Computed values

Ge2Si2N4SO in Cm by PBE -> mean atomic volume 14 Å³ per atom
Cd4TeSe2S in P-42m by PET-OMAD-S (machine-learned potential) -> mean atomic volume 29 Å³ per atom
ZrSn3S8 in P-3m1 by PBE+D3(BJ) -> mean atomic volume 22 Å³ per atom
InAlO3 in Cm by revPBE -> mean atomic volume 12 Å³ per atom
CsRbSnBrCl5 in Imm2 by SevenNet-0 (machine-learned potential) -> mean atomic volume 34 Å³ per atom
diamond cubic Si in Fd-3m by PBE -> mean atomic volume 20 Å³ per atom; vs observed: volume = 20.02 Å³/atom (298 K, diffraction)
Ta3Nb in Cmmm by PET-OMAD-S (machine-learned potential) -> mean atomic volume 18 Å³ per atom
ZrTi2TaVN5 in Imm2 by AM05 (remark: doubtful) -> mean atomic volume 10 Å³ per atom